Relaxed structures from a DFT study of interstitial C in BeO (P63mc)

They can include metastable forms and reference structures, such as a clean host or a free molecule. Learned potentials proposed many of the starting structures, and made any amorphous part.

A periodic cell (Be112CO112, charge -1, atomic moments summing to 0.7 μB), relaxed in r2SCAN:
225
Lattice="-1.3454 11.6517 -4.3705 -9.4179 6.991 4.3705 9.4179 -2.3303 8.741" pbc="T T T"
O -1.347 8.532 -2.718
O -2.767 10.76 -2.721
O 0.075 10.759 -2.719
O -4.074 13.194 -2.711
Be -1.347 10.107 -2.181
Be -2.867 12.278 -2.05
O -0.002 3.274 -0.756
O -1.361 5.481 -0.558
O -2.701 7.778 -0.54
O 0.002 7.783 -0.539
O -4.067 10.062 -0.523
O -1.346 10.101 -0.519
O 1.375 10.066 -0.521
O -5.415 12.419 -0.53
O -6.722 14.759 -0.539
O -2.828 12.335 -0.401
Be -0.001 1.678 -0.296
Be -1.339 3.921 -0.043
Be -2.701 6.232 -0.007
Be -0.002 6.235 -0.013
Be -4.054 8.532 0.006
Be 1.36 8.536 0.005
Be -1.35 8.551 -0.002
Be -5.391 10.867 0.002
Be -6.736 13.205 -0.006
Be -4.072 13.193 0.05
Be -8.068 15.533 -0.006
Be -2.718 10.83 0.06
Be 0.026 10.832 0.062
O 0.009 2.153 1.111
O -4.04 3.886 1.649
O -1.401 4.008 1.631
O 1.402 4.011 1.633
O -0.001 6.247 1.644
O -2.715 6.25 1.645
O -6.727 8.549 1.634
O -8.045 10.9 1.587
O -9.419 13.207 1.637
O -6.72 13.205 1.644
O -8.048 15.499 1.645
O -5.374 15.536 1.646
O -5.39 6.214 1.651
O 2.713 6.253 1.65
O -4.052 8.543 1.658
O -1.35 8.544 1.655
O 1.354 8.546 1.658
O 4.045 8.558 1.651
O -2.696 10.843 1.695
O 0.002 10.842 1.696
O -5.381 10.874 1.655
O 2.695 10.877 1.658
O -4.058 13.212 1.685
O -1.347 13.193 1.702
C -0.002 1.169 2.062
Be 0.001 3.338 2.102
Be -2.677 3.108 2.179
Be 2.674 3.106 2.181
Be -4.04 5.441 2.18
Be 4.037 5.44 2.181
Be -1.373 5.5 2.183
Be 1.371 5.501 2.186
Be -5.392 7.767 2.19
Be -2.704 7.784 2.186
Be 0 7.783 2.184
Be 2.704 7.786 2.19
Be -6.731 10.103 2.172
Be -4.045 10.094 2.201
Be -1.348 10.09 2.21
Be 1.351 10.097 2.201
Be 4.044 10.107 2.188
Be -8.067 12.441 2.167
Be -5.384 12.425 2.197
Be -2.668 12.436 2.166
Be -0.026 12.436 2.165
Be -6.71 14.746 2.183
Be -9.416 14.76 2.178
Be -4.03 14.757 2.186
Be -8.033 17.032 2.192
Be 1.518 0.624 2.325
O 4.07 0.77 3.844
O -2.688 3.096 3.834
O -0.001 3.144 3.77
O 2.687 3.095 3.837
O 5.38 3.106 3.832
O -6.721 5.433 3.83
O -4.032 5.437 3.832
O 4.03 5.433 3.832
O -1.35 5.452 3.835
O 1.347 5.452 3.837
O -8.067 7.763 3.784
O -5.389 7.767 3.839
O -2.695 7.773 3.838
O 0 7.775 3.837
O 2.693 7.773 3.84
O 5.374 7.764 3.827
O -6.741 10.102 3.828
O -4.049 10.093 3.847
O 1.352 10.099 3.846
O 4.045 10.103 3.837
O -5.387 12.424 3.846
O -2.697 12.423 3.849
O 0.007 12.425 3.847
O -8.062 12.472 3.816
O -6.711 14.761 3.835
O -4.031 14.76 3.837
Be 0 1.469 3.892
O -1.348 10.095 3.855
O 1.482 0.684 3.972
Be -8.08 10.911 4.328
Be 4.049 -0.783 4.375
Be 2.726 1.541 4.423
Be 5.393 1.552 4.369
Be -4.027 3.881 4.364
Be -1.34 3.871 4.357
Be 1.338 3.87 4.358
Be 4.027 3.877 4.364
Be -8.07 6.221 4.382
Be -5.382 6.212 4.369
Be -2.691 6.217 4.368
Be -0.001 6.217 4.365
Be 2.689 6.215 4.369
Be 5.375 6.211 4.365
Be -6.757 8.543 4.383
Be -4.045 8.543 4.373
Be -1.348 8.547 4.372
Be 1.347 8.549 4.37
Be 4.04 8.549 4.37
Be 6.723 8.551 4.381
Be -5.393 10.871 4.376
Be -2.7 10.879 4.37
Be 0 10.882 4.369
Be 2.699 10.877 4.371
Be -6.719 13.219 4.37
Be -4.033 13.201 4.368
Be -1.346 13.202 4.357
Be 1.344 13.2 4.369
Be -5.37 15.538 4.37
O 6.727 -0.767 6.004
O 5.385 1.555 6.021
O -1.343 3.879 6.009
O 1.342 3.876 6.01
O 4.027 3.874 6.017
O 6.717 3.889 6.01
O -5.362 6.204 6.022
O -2.684 6.213 6.016
O -0.002 6.212 6.014
O 2.684 6.205 6.017
O 5.353 6.177 6.014
O -6.693 8.531 6.031
O -4.024 8.544 6.02
O -1.343 8.543 6.019
O 1.341 8.544 6.017
O 4.017 8.535 6.021
O -5.382 10.875 6.023
O -2.695 10.876 6.022
O -0.005 10.877 6.019
O 2.678 10.877 6.017
O -4.036 13.209 6.022
O -1.347 13.207 6.024
O 1.344 13.204 6.021
O -2.688 15.533 6.009
O 2.712 1.557 6.057
Be 6.732 0.784 6.542
Be -0.001 3.06 6.529
Be 5.377 3.107 6.55
Be 8.065 3.122 6.535
Be -1.341 5.425 6.543
Be 1.339 5.423 6.542
Be 6.72 5.438 6.549
Be -2.687 7.766 6.546
Be 0 7.764 6.544
Be 2.682 7.759 6.547
Be -1.35 10.104 6.544
Be 1.337 10.104 6.544
Be 4.042 0.778 6.569
Be 2.683 3.1 6.559
Be -4.024 5.434 6.551
Be 4.022 5.416 6.552
Be 5.342 7.71 6.561
Be -5.357 7.767 6.56
Be -4.04 10.1 6.551
Be 4.009 10.098 6.558
Be -2.692 12.432 6.551
Be -0.004 12.432 6.553
Be 2.691 12.431 6.552
Be -4.033 14.762 6.553
Be -1.347 14.76 6.559
O 8.066 -1.556 8.155
O 4.046 0.777 8.215
O 6.739 0.784 8.197
O 0 3.108 8.206
O 2.687 3.105 8.208
O 5.377 3.109 8.203
O -4.023 5.434 8.202
O -1.344 5.433 8.194
O 1.342 5.432 8.194
O 4.025 5.422 8.204
O -2.687 7.766 8.188
O -0.002 7.769 8.189
O 2.685 7.759 8.19
O -1.351 10.111 8.188
O 1.336 10.107 8.187
O -2.695 12.432 8.203
O -0.003 12.434 8.205
O -1.346 14.764 8.214
Be 5.39 1.555 8.741
Be -1.337 3.876 8.73
Be 1.338 3.875 8.733
Be 4.028 3.877 8.742
Be -2.685 6.215 8.728
Be -0.001 6.21 8.719
Be 2.686 6.209 8.728
Be -1.356 8.558 8.705
Be 1.354 8.554 8.704
Be -2.698 10.88 8.732
Be -0.005 10.88 8.729
Be -1.349 13.212 8.745
Be 6.755 -0.775 8.752
O -1.374 8.573 10.328
O 1.343 3.878 10.38
O 0 6.223 10.365
Be -0.001 7.838 10.801
Be 2.687 3.104 10.926
Be -1.358 5.431 10.894
Be 1.358 5.429 10.895

A periodic cell (Be112CO112, charge +1, atomic moments summing to 0.8 μB), relaxed in r2SCAN:
225
Lattice="-1.3454 11.6517 -4.3705 -9.4179 6.991 4.3705 9.4179 -2.3303 8.741" pbc="T T T"
O -1.347 8.526 -2.718
O -2.74 10.786 -2.72
O 0.049 10.785 -2.721
O -4.042 13.182 -2.698
Be -1.346 10.053 -2.171
Be -2.958 12.212 -2.017
O 0 3.219 -0.688
O -1.354 5.469 -0.549
O -2.698 7.774 -0.535
O 0.002 7.778 -0.535
O -4.048 10.083 -0.528
O -1.346 10.098 -0.523
O 1.357 10.086 -0.527
O -5.393 12.424 -0.53
O -6.723 14.759 -0.537
Be 0.001 1.64 -0.421
O -2.75 12.391 -0.437
Be -1.355 3.931 -0.045
Be -2.701 6.228 -0.005
Be 0.001 6.233 -0.009
Be -4.047 8.533 0.007
Be -1.348 8.537 0.005
Be 1.356 8.536 0.007
Be -5.391 10.869 0.006
Be 2.702 10.87 0.01
Be -6.735 13.207 -0.002
Be -4.075 13.214 0.048
Be -1.346 13.18 0.034
Be -8.069 15.528 -0.006
Be -9.409 17.85 -0.017
Be -2.702 10.829 0.057
Be 0.011 10.828 0.058
O 0 2.048 1.227
O -1.373 3.97 1.64
O 1.373 3.969 1.641
O -2.708 6.239 1.649
O 0.001 6.237 1.649
O -6.722 8.546 1.64
O -8.051 10.894 1.612
O -9.419 13.204 1.642
O -6.72 13.205 1.647
O -8.056 15.506 1.647
O -4.032 3.882 1.653
O -5.384 6.213 1.651
O 2.707 6.24 1.65
O -4.044 8.546 1.656
O -1.348 8.546 1.655
O 1.351 8.548 1.656
O 4.042 8.555 1.653
O -5.382 10.874 1.655
O -2.692 10.861 1.679
O 0 10.859 1.681
O 2.694 10.876 1.658
O -4.046 13.208 1.676
O -1.345 13.203 1.657
O -5.375 15.535 1.651
C 0 1.093 1.969
Be -2.694 3.114 2.193
Be 2.694 3.112 2.194
Be 0 3.442 2.219
Be -4.04 5.441 2.185
Be 4.039 5.439 2.184
Be -1.373 5.506 2.183
Be 1.374 5.506 2.183
Be -5.382 7.766 2.186
Be -2.7 7.781 2.19
Be 0.002 7.783 2.19
Be 2.701 7.783 2.189
Be -6.727 10.1 2.174
Be -4.046 10.093 2.2
Be -1.347 10.088 2.212
Be 1.354 10.095 2.201
Be 4.039 10.103 2.187
Be -8.067 12.443 2.168
Be -5.387 12.425 2.197
Be -2.696 12.424 2.2
Be 0.006 12.422 2.201
Be -9.414 14.748 2.183
Be -6.712 14.747 2.186
Be -4.037 14.76 2.196
Be -8.022 17.02 2.19
Be 1.611 0.558 2.353
O 4.049 0.774 3.842
O -2.689 3.103 3.84
O 0 3.094 3.794
O 2.688 3.1 3.84
O 5.38 3.106 3.837
O -6.723 5.436 3.831
O -4.035 5.438 3.836
O -1.345 5.441 3.834
O 1.344 5.441 3.835
O 4.032 5.434 3.833
O -8.073 7.769 3.799
O -5.39 7.768 3.841
O -2.693 7.77 3.839
O 0.001 7.77 3.839
O 2.693 7.77 3.839
O 5.378 7.765 3.831
O -6.739 10.097 3.839
O -4.044 10.096 3.845
O 1.351 10.097 3.844
O 4.046 10.101 3.843
O -5.384 12.425 3.844
O -2.69 12.427 3.842
O 0.001 12.427 3.842
O -8.065 12.458 3.822
O -6.716 14.763 3.836
O -4.034 14.759 3.84
O 1.404 0.739 3.934
O -1.347 10.095 3.85
Be -8.063 10.92 4.326
Be 2.73 1.56 4.42
Be 5.392 1.555 4.373
Be -4.039 3.888 4.372
Be -1.363 3.889 4.379
Be 1.363 3.888 4.379
Be 4.04 3.884 4.371
Be -5.378 6.212 4.368
Be -2.693 6.219 4.373
Be 0 6.221 4.375
Be 2.694 6.217 4.372
Be 5.377 6.205 4.364
Be -6.732 8.542 4.371
Be -4.037 8.544 4.371
Be -1.345 8.544 4.376
Be 1.347 8.546 4.374
Be 4.035 8.544 4.369
Be 6.719 8.529 4.353
Be -5.385 10.874 4.375
Be -2.694 10.874 4.377
Be 0.001 10.874 4.375
Be 2.693 10.875 4.373
Be -6.717 13.219 4.369
Be -4.035 13.203 4.373
Be -1.345 13.203 4.374
Be 1.347 13.202 4.373
Be -5.375 15.54 4.373
Be -2.689 15.53 4.365
O 6.724 -0.77 6.009
O 2.701 1.554 6.047
O 5.383 1.552 6.024
O -1.342 3.88 6.017
O 1.342 3.878 6.017
O 4.03 3.873 6.02
O 6.719 3.884 6.016
O -5.371 6.205 6.025
O -2.687 6.212 6.02
O 0.001 6.212 6.021
O 2.686 6.207 6.02
O 5.362 6.183 6.018
O -6.721 8.519 6.044
O -4.028 8.544 6.021
O -1.344 8.544 6.022
O 1.342 8.543 6.022
O 4.027 8.537 6.025
O -5.386 10.869 6.025
O -2.694 10.875 6.023
O -0.003 10.878 6.021
O 2.684 10.875 6.022
O -4.036 13.204 6.022
O -1.346 13.206 6.024
O 1.348 13.204 6.021
O -2.69 15.53 6.015
Be 6.728 0.783 6.543
Be 8.065 3.122 6.537
Be 1.336 10.1 6.55
Be 4.045 0.775 6.57
Be 0 3.106 6.562
Be 2.692 3.104 6.567
Be 5.379 3.104 6.555
Be -4.024 5.432 6.557
Be -1.343 5.438 6.553
Be 1.342 5.436 6.554
Be 4.023 5.416 6.555
Be 6.719 5.425 6.554
Be 5.332 7.698 6.56
Be -5.336 7.762 6.562
Be -2.683 7.767 6.551
Be -0.002 7.767 6.552
Be 2.679 7.761 6.552
Be -4.033 10.099 6.558
Be -1.347 10.102 6.551
Be 3.993 10.093 6.56
Be -2.691 12.428 6.555
Be 0 12.429 6.554
Be 2.69 12.429 6.555
Be -4.04 14.754 6.551
Be -1.345 14.755 6.55
O 8.074 -1.551 8.17
O 4.044 0.775 8.215
O 6.739 0.779 8.208
O 0 3.105 8.204
O 2.69 3.105 8.21
O 5.381 3.107 8.207
O -4.031 5.438 8.206
O -1.343 5.436 8.204
O 1.342 5.434 8.205
O 4.031 5.429 8.206
O -2.691 7.768 8.196
O 0 7.769 8.203
O 2.691 7.763 8.197
O -1.349 10.107 8.197
O 1.343 10.105 8.195
O -2.693 12.431 8.206
O 0 12.432 8.205
O -1.345 14.762 8.211
Be 6.733 -0.776 8.741
Be 5.384 1.556 8.742
Be 1.345 3.877 8.734
Be 4.033 3.88 8.742
Be -2.69 6.218 8.729
Be 0 6.215 8.725
Be 2.692 6.212 8.73
Be -1.355 8.555 8.713
Be 1.354 8.553 8.715
Be -2.694 10.877 8.736
Be -0.003 10.877 8.731
Be -1.347 13.198 8.74
O 1.347 3.877 10.384
O 0.001 6.221 10.396
O -1.365 8.566 10.351
Be 0 7.838 10.821
Be 2.695 3.101 10.921
Be -1.372 5.423 10.878
Be 1.373 5.422 10.878

A periodic cell (Be112CO112, charge +3, atomic moments summing to 0.7 μB), relaxed in r2SCAN:
225
Lattice="-1.3454 11.6517 -4.3705 -9.4179 6.991 4.3705 9.4179 -2.3303 8.741" pbc="T T T"
Be -2.779 12.388 -3.021
O -2.701 10.831 -2.806
O 0.007 10.829 -2.806
O -4.064 13.221 -2.783
O -1.347 8.535 -2.725
Be -1.347 10.068 -2.202
C -1.341 12.338 -1.269
O -0.002 3.13 -0.549
O -1.347 5.431 -0.53
O -2.696 7.755 -0.536
O 0.001 7.754 -0.534
O -1.347 10.042 -0.526
O -4.013 10.113 -0.543
O 1.316 10.107 -0.541
O -5.345 12.437 -0.546
O -2.467 12.435 -0.478
O -6.716 14.749 -0.535
Be -9.411 17.712 -0.076
Be -1.357 3.898 0.001
Be -2.696 6.208 0
Be 0.001 6.208 0.003
Be -4.032 8.531 -0.005
Be -1.347 8.485 0.01
Be 1.342 8.524 0.001
Be -5.367 10.878 0
Be 2.67 10.873 -0.001
Be -6.736 13.204 -0.001
Be -4.14 13.29 0.03
Be -8.062 15.502 -0.001
Be -2.679 10.758 0.064
Be -0.015 10.753 0.066
Be 1.429 0.735 1.343
O -4.032 3.881 1.65
O -5.372 6.209 1.646
O -4.029 8.547 1.643
O 1.337 8.546 1.649
O 4.021 8.539 1.645
O -8.067 10.885 1.643
O -5.373 10.879 1.645
O 2.671 10.876 1.643
O -6.718 13.204 1.647
O -4.021 13.206 1.632
O -8.07 15.528 1.649
O -1.334 3.866 1.663
O 1.329 3.864 1.663
O -2.691 6.209 1.652
O -0.001 6.209 1.658
O 2.684 6.21 1.651
O -6.72 8.545 1.665
O -1.347 8.54 1.657
O -2.691 10.875 1.666
O -0.012 10.873 1.666
O -9.418 13.201 1.651
O -5.379 15.535 1.654
O -1.35 13.254 1.801
O 0 1.444 1.94
Be -2.695 3.117 2.181
Be 2.69 3.117 2.182
Be -4.028 5.434 2.188
Be 4.026 5.434 2.189
Be -1.351 5.461 2.192
Be 1.347 5.459 2.194
Be -5.349 7.756 2.169
Be -2.687 7.764 2.191
Be -0.003 7.766 2.195
Be 2.676 7.763 2.186
Be -6.718 10.123 2.167
Be -4.043 10.089 2.2
Be -1.351 10.081 2.22
Be 1.342 10.087 2.202
Be 3.996 10.085 2.166
Be -8.068 12.447 2.185
Be -5.387 12.427 2.19
Be -2.71 12.417 2.241
Be 0.012 12.417 2.241
Be -9.416 14.747 2.185
Be -6.727 14.757 2.186
Be -4.042 14.772 2.206
Be -8.063 17.073 2.175
Be -0.003 3.231 2.271
Be -9.422 8.572 3.67
O 3.992 0.782 3.824
O -2.68 3.112 3.837
O 2.67 3.109 3.836
O 5.368 3.104 3.838
O -6.708 5.41 3.812
O -4.033 5.437 3.841
O 4.026 5.432 3.84
O -1.353 5.454 3.847
O 1.345 5.452 3.848
O 5.357 7.744 3.813
O -5.36 7.765 3.816
O -2.69 7.772 3.84
O -0.002 7.771 3.844
O 2.683 7.77 3.838
O -6.723 10.124 3.816
O -4.042 10.101 3.842
O -1.351 10.096 3.849
O 1.335 10.096 3.841
O 4.006 10.096 3.812
O -8.071 12.425 3.839
O -5.379 12.438 3.831
O -6.732 14.76 3.833
O -4.041 14.763 3.845
O 1.128 0.788 3.894
O -0.004 3.171 3.908
O -2.705 12.425 3.857
O 0.004 12.423 3.857
O -8.071 7.765 3.969
Be 6.716 8.393 4.293
Be -6.601 8.621 4.303
Be 2.773 1.629 4.393
Be 5.375 1.561 4.366
Be -4.052 3.9 4.377
Be -1.375 3.948 4.413
Be 1.369 3.946 4.414
Be 4.042 3.896 4.375
Be -5.37 6.207 4.362
Be -2.697 6.231 4.379
Be -0.003 6.233 4.384
Be 2.692 6.226 4.378
Be 5.367 6.186 4.372
Be -4.013 8.549 4.374
Be -1.345 8.543 4.382
Be 1.338 8.544 4.379
Be 4.016 8.537 4.361
Be -8.068 10.892 4.373
Be -5.368 10.9 4.373
Be -2.693 10.867 4.388
Be -0.006 10.865 4.389
Be 2.659 10.876 4.372
Be -6.728 13.21 4.371
Be -4.045 13.206 4.383
Be -1.35 13.193 4.385
Be 1.345 13.201 4.382
Be -5.397 15.537 4.368
Be -2.709 15.534 4.384
Be -0.007 1.81 4.685
O 6.711 -0.779 6.035
O 2.667 1.552 6.002
O 5.363 1.553 6.012
O 4.027 3.882 6.022
O 6.718 3.88 6.021
O -5.392 6.215 6.014
O -2.698 6.217 6.034
O -0.004 6.22 6.044
O 2.688 6.219 6.034
O 5.376 6.21 6.022
O -4.045 8.542 6.023
O -1.35 8.544 6.033
O 1.344 8.544 6.032
O 4.042 8.546 6.014
O -6.706 8.561 5.956
O -5.395 10.874 6.021
O -2.7 10.869 6.028
O -0.003 10.87 6.028
O 2.691 10.871 6.02
O -4.047 13.195 6.022
O -1.349 13.19 6.02
O 1.349 13.194 6.022
O -2.708 15.527 6.044
O -1.351 3.902 6.056
O 1.344 3.901 6.058
Be 6.708 0.8 6.536
Be -5.378 7.761 6.544
Be 5.368 7.755 6.544
Be 4.024 10.089 6.543
Be -4.076 14.73 6.541
Be -1.348 14.721 6.523
Be 4.032 0.77 6.557
Be 2.692 3.118 6.575
Be 5.374 3.11 6.555
Be 8.063 3.125 6.556
Be -4.041 5.439 6.557
Be 4.032 5.437 6.557
Be 6.72 5.426 6.554
Be -1.355 5.462 6.572
Be 1.347 5.461 6.573
Be -2.696 7.773 6.556
Be -0.004 7.779 6.559
Be 2.688 7.772 6.553
Be -4.042 10.097 6.558
Be -1.35 10.098 6.56
Be 1.34 10.097 6.555
Be -2.701 12.414 6.557
Be 0.002 12.413 6.556
Be 2.693 12.42 6.554
Be -0.004 3.176 6.657
O 4.027 0.778 8.202
O 6.715 0.8 8.186
O 2.685 3.107 8.217
O 5.374 3.11 8.205
O -4.054 5.445 8.209
O -1.348 5.45 8.25
O 4.034 5.443 8.21
O -2.708 7.769 8.212
O 0.001 7.759 8.238
O 2.707 7.777 8.209
O -1.349 10.094 8.208
O 1.354 10.095 8.206
O -2.7 12.416 8.207
O 0.004 12.415 8.207
O -1.347 14.712 8.163
O 8.063 -1.557 8.336
O -0.004 3.129 8.265
O 1.338 5.451 8.252
Be 6.594 -0.701 8.674
Be 5.358 1.575 8.738
Be 4.039 3.886 8.738
Be -2.717 6.227 8.734
Be -0.005 6.223 8.7
Be 2.708 6.23 8.733
Be -1.359 8.553 8.731
Be 1.358 8.554 8.731
Be -2.696 10.865 8.741
Be 0 10.862 8.74
Be -1.348 13.146 8.738
Be 1.356 3.881 8.754
O 1.358 3.875 10.415
O -1.358 8.553 10.384
O -0.003 6.192 10.59
Be 1.422 5.393 10.847
Be 2.726 3.077 10.911
Be -1.429 5.392 10.85
Be -0.004 7.876 10.887

A periodic cell (Be112CO112, charge +2), relaxed in r2SCAN:
225
Lattice="-1.3454 11.6517 -4.3705 -9.4179 6.991 4.3705 9.4179 -2.3303 8.741" pbc="T T T"
Be -3.21 12.13 -3.027
O -1.333 8.504 -2.723
O -0.019 10.887 -2.699
Be -1.356 10.037 -2.211
C -2.228 12.693 -1.907
O -4.027 10.106 -0.551
O -1.345 10.097 -0.553
O -2.387 12.594 -0.624
O -0.005 3.095 -0.503
O -1.344 5.431 -0.522
O -2.694 7.765 -0.536
O 0.001 7.757 -0.533
O 1.347 10.087 -0.534
O -5.371 12.433 -0.55
O -6.731 14.756 -0.532
Be 0.02 1.566 -0.119
Be -1.352 3.893 0.01
Be -2.696 6.21 0.003
Be 0.002 6.208 0.006
Be -4.048 8.513 0.004
Be -1.336 8.511 -0.002
Be 1.348 8.532 -0.001
Be -2.677 10.696 0.038
Be -5.388 10.871 0.003
Be 0.028 10.858 0.031
Be -6.764 13.208 0.003
Be -4.191 13.308 0.045
Be -8.082 15.531 0
Be -9.415 17.855 0.007
O 2.698 6.22 1.642
O -1.351 8.548 1.643
O 1.338 8.54 1.647
O 4.023 8.535 1.627
O -4.041 8.551 1.646
O -5.384 10.873 1.646
O -2.688 10.888 1.614
O 2.678 10.876 1.642
O -6.725 13.196 1.644
O -4.025 13.202 1.619
O -8.074 15.528 1.649
O -5.382 15.528 1.648
O -4.067 3.914 1.653
O -1.345 3.859 1.675
O 1.371 3.916 1.667
O -5.392 6.224 1.661
O -2.697 6.217 1.653
O -0.004 6.211 1.658
O -6.737 8.545 1.664
O -8.077 10.865 1.663
O -0.005 10.87 1.661
O -9.415 13.191 1.655
O -1.312 13.224 1.684
O 0.171 1.65 1.925
Be 4.002 10.08 2.149
Be -2.75 3.128 2.163
Be 2.721 3.123 2.208
Be 4.037 5.433 2.179
Be -4.051 5.457 2.193
Be -1.362 5.459 2.195
Be 1.365 5.48 2.194
Be -5.387 7.77 2.192
Be -2.696 7.771 2.188
Be -0.006 7.769 2.189
Be 2.68 7.766 2.175
Be -6.733 10.094 2.192
Be -4.048 10.096 2.189
Be -1.337 10.09 2.196
Be 1.34 10.088 2.186
Be -8.076 12.422 2.188
Be -5.392 12.416 2.189
Be -2.675 12.436 2.182
Be 0.03 12.419 2.22
Be -9.41 14.734 2.187
Be -6.73 14.751 2.183
Be -4.034 14.773 2.196
Be -8.062 17.063 2.192
Be 1.55 0.721 2.293
Be 0.054 3.311 2.295
O 4.07 0.776 3.841
O -2.691 3.105 3.822
O 5.386 3.105 3.837
O -4.043 5.445 3.843
O -1.352 5.443 3.842
O 4.024 5.425 3.829
O 1.355 5.462 3.845
O 5.337 7.725 3.783
O -5.385 7.773 3.843
O -2.696 7.769 3.833
O -0.012 7.769 3.836
O 2.673 7.765 3.829
O -6.728 10.098 3.847
O -4.038 10.101 3.826
O -1.359 10.096 3.829
O 1.319 10.091 3.831
O 3.977 10.08 3.785
O -8.072 12.422 3.839
O -5.38 12.426 3.824
O -2.692 12.425 3.816
O -0.002 12.423 3.848
O -6.729 14.752 3.826
O -4.037 14.752 3.833
O 1.449 0.773 3.902
O 2.704 3.111 3.856
O 0.049 3.193 3.906
O -6.732 5.441 3.851
O -8.086 7.77 3.87
Be 6.724 8.336 4.261
Be 3.999 8.525 4.334
Be 4.041 -0.779 4.369
Be 2.773 1.565 4.415
Be 5.402 1.556 4.373
Be -4.06 3.911 4.371
Be -1.344 3.918 4.408
Be 1.397 3.946 4.419
Be 4.048 3.882 4.379
Be -5.385 6.22 4.378
Be -2.696 6.224 4.378
Be -0.003 6.225 4.381
Be 2.692 6.222 4.376
Be 5.359 6.168 4.362
Be -4.03 8.547 4.37
Be -1.353 8.542 4.375
Be 1.326 8.54 4.371
Be -6.706 8.553 4.381
Be -8.056 10.888 4.381
Be -5.375 10.877 4.373
Be -2.695 10.871 4.369
Be -0.019 10.868 4.376
Be 2.635 10.872 4.366
Be -6.724 13.205 4.364
Be -4.036 13.196 4.361
Be -1.348 13.199 4.37
Be 1.335 13.208 4.383
Be -5.39 15.529 4.357
Be -2.696 15.531 4.372
Be 0.226 1.681 4.49
O 6.64 8.279 5.876
O 5.106 10.932 5.878
O 6.725 -0.784 6.049
O 2.709 1.556 6.049
O 5.383 1.553 6.021
O -1.347 3.887 6.041
O 4.031 3.867 6.029
O 6.73 3.866 6.025
O 5.342 6.142 6.02
O -5.385 6.211 6.03
O -2.693 6.215 6.029
O -0.004 6.212 6.033
O 2.683 6.213 6.029
O -6.683 8.549 6.037
O -4.022 8.548 6.02
O -1.348 8.544 6.025
O 1.333 8.539 6.025
O 4.025 8.539 6.005
O -5.375 10.874 6.019
O -2.697 10.876 6.014
O -0.029 10.872 6.021
O 2.603 10.875 6.021
O -4.038 13.193 6.002
O -1.355 13.198 6.013
O 1.328 13.212 6.03
O -2.699 15.535 6.047
O 1.361 3.896 6.055
Be 6.725 0.8 6.534
Be 6.72 5.405 6.55
Be 5.317 7.656 6.542
Be 3.904 10.098 6.542
Be -2.697 12.42 6.55
Be -4.068 14.734 6.518
Be -1.329 14.738 6.532
Be 4.045 0.773 6.567
Be 0.01 3.136 6.593
Be 2.7 3.106 6.583
Be 5.378 3.105 6.559
Be 8.074 3.103 6.56
Be -4.033 5.435 6.558
Be -1.349 5.448 6.568
Be 1.342 5.448 6.577
Be 4.009 5.403 6.563
Be -5.329 7.765 6.563
Be -2.682 7.769 6.559
Be -0.009 7.765 6.561
Be 2.665 7.757 6.556
Be -4.029 10.1 6.557
Be -1.36 10.096 6.556
Be 1.292 10.09 6.558
Be -0.012 12.42 6.553
Be 2.658 12.436 6.554
O 4.029 0.774 8.217
O 6.711 0.819 8.181
O -0.002 3.112 8.227
O 2.687 3.108 8.225
O 5.371 3.119 8.211
O -4.035 5.433 8.208
O -1.347 5.435 8.228
O 1.339 5.444 8.23
O 4.025 5.438 8.217
O -2.682 7.763 8.215
O 0.001 7.761 8.22
O 2.696 7.773 8.209
O -1.348 10.091 8.208
O 1.338 10.087 8.212
O -2.695 12.418 8.205
O 0.003 12.41 8.205
O -1.317 14.72 8.178
O 8.034 -1.576 8.424
Be 6.545 -0.675 8.634
Be 5.351 1.586 8.742
Be -2.696 6.215 8.737
Be -0.004 6.215 8.749
Be -1.341 8.544 8.741
Be 1.342 8.539 8.747
Be -2.689 10.861 8.743
Be -0.007 10.861 8.745
Be -1.335 13.157 8.736
Be 1.348 3.888 8.753
Be 4.027 3.887 8.753
Be 2.685 6.218 8.75
O 1.344 3.888 10.402
O -0.023 6.2 10.445
O -1.34 8.541 10.397
Be 2.688 3.108 10.935
Be -1.372 5.421 10.871
Be 1.351 5.428 10.926
Be -0.006 7.777 10.923
